First-principles data

Compound, Space group, System, observed, Method, Remark, Net moment [μB/atom]
antiperovskite Mn3AlN, -, -, -, PBEsol, -, 0.57
Eu2Zn5In, Cmcm, -, -, PBE+U, -, 1.82
Fe3Ni5Zn2, P4/mmm, +4.5% shear strain between [100] and [001], -, PBE, -, 1.02
Cr2MoO9, P4/mmm, -, -, PBE, -, 0.06
double perovskite Ba2CoWO6, -, -, "saturation moment per atom 0.21 μB (in a saturating field, 1.6 K, pulsed-field magnetization)", PBE, -, 0.30
Co3Cu2, C2/m, +0.8% biaxial strain in the (100) plane, -, AM05, -, 0.94
Co3Ag3Sn2, Pmm2, -, -, PBE, "doubtful: the k-mesh, or the interpolation on it, may be too coarse", 0.58
Cr4ZnSnC2, P-6m2, -, -, PBEsol, -, 0.16
MnCoSiO4, Pnma, -, -, r2SCAN, -, 0.00
alpha-NaFeO2, R-3m, -, "saturation moment per atom 1.25 μB (in a saturating field, pulsed-field magnetization to 25 T)", optB86b-vdW, not the ground state, 1.17
Y2Co2AlAs, P4mm, on the lattice of La2Co2AlAs, -, PBE, -, 0.17
BiMnS3, C2/m, -, -, HSE06, -, 0.00
PdNi, P-6m2, +1.5% biaxial strain in the (10-10) plane, -, SCAN, -, 0.60
NaLuCo6O8, R-3, -, -, PBE+U, -, 0.00
Cd2MnO4, Fmmm, at 2.5 GPa, -, r2SCAN, -, 0.00
PtCo3Si4, P4mm, -, -, PBE, -, 0.14
FeCoNi2, Pmm2, -1% biaxial strain in the (001) plane, -, PBEsol, -, 1.40
Na2MnFeF6, P4/mbm, -, -, r2SCAN, -, 0.00
Sc2Os2O7, Fd-3m, -, -, SCAN, -, 0.36
CuGaF4, R-3m, -, -, PBE, -, 0.02
HfTi2NbO8, Cmmm, -, -, r2SCAN, -, 0.08
LaGdV2O6, P4/mmm, -, -, HSE03, not the ground state; doubtful, 1.10
CrMnSnO6, P4_2nm, -, -, PBE+U, -, 0.56
AgNi2Al, P3m1, -2.4% biaxial strain in the (10-10) plane, -, PBE, -, 0.09